Calculated properties

When TiTaNb2C4 [P4/mmm] is calculated with MACE-MPA-0 (machine-learned potential), the compression modulus is 326 GPa.
We ran PBEsol on aluminum antimonide [F4̄3m, no. 216] (-1.5% uniaxial strain along [001]) and found that its compression modulus is 55 GPa. Experiment gives unstrained AlSb (zincblende, F-43m) a bulk modulus of 58.2 GPa.
When hexagonal indium nitride (+1.2% biaxial strain in the (0001) plane) is calculated with PBEsol, the compression modulus is 127 GPa. When InN (wurtzite, P63mc) is measured, the bulk modulus is 125.5 GPa (fitted with unusually high pressure derivative 12.7, angle-dispersive X-ray diffraction).
We ran PBEsol on α-germanium telluride (-2% uniaxial strain along [1-100]) and found that its compression modulus is 45 GPa. Experimentally, unstrained GeTe (rhombohedral, R3m) has a bulk modulus of 38.7 GPa (ceramic, 300 K, derived from ultrasonic sound velocities).
When rock-salt SrS [Fm-3m] is calculated with PBEsol, the compression modulus is 53 GPa. Measurements on it find a bulk modulus of 58 GPa.
We ran MACE-MPA-0 (machine-learned potential) on CaCd [Pm3̄m, no. 221] (on the lattice of SrCd) and found that its compression modulus is 13 GPa.
When MnP-type platinum monogermanide is calculated with PBEsol, the compression modulus is 168 GPa.
We ran PET-OMat-S (machine-learned potential) on HfZrNb₂N₄ [Cmmm, no. 65] and found that its compression modulus is 264 GPa.
When antifluorite sodium oxide (at 2.5 GPa) is calculated with PET-OMAD-S (machine-learned potential), the compression modulus is 59 GPa. As measured, Na2O (Fm-3m) at ambient pressure has a bulk modulus of 55.6 GPa (synchrotron powder X-ray diffraction in a diamond anvil cell).
We ran LDA on LuHgSn [F4̄3m, no. 216] and found that its compression modulus is 71 GPa.
When In₂NAs [P4̄m2, no. 115] is calculated with PBEsol, the compression modulus is 83 GPa.
When HfTaSi [Ima2, no. 46] is calculated with PBEsol, the compression modulus is 185 GPa.